At the HSE06 level, SnZnTeSe (R3m, #160) shows a computed Eg of 0.58 eV.
At the HSE06 level, ilmenite CdTiO3 (R-3) (+2% biaxial strain in the (0001) plane) shows a computed Eg of 4.65 eV. Experiment gives CdTiO3 (R-3) a band gap of 4.0 eV (film, 151.04 nm, UV-Vis transmission).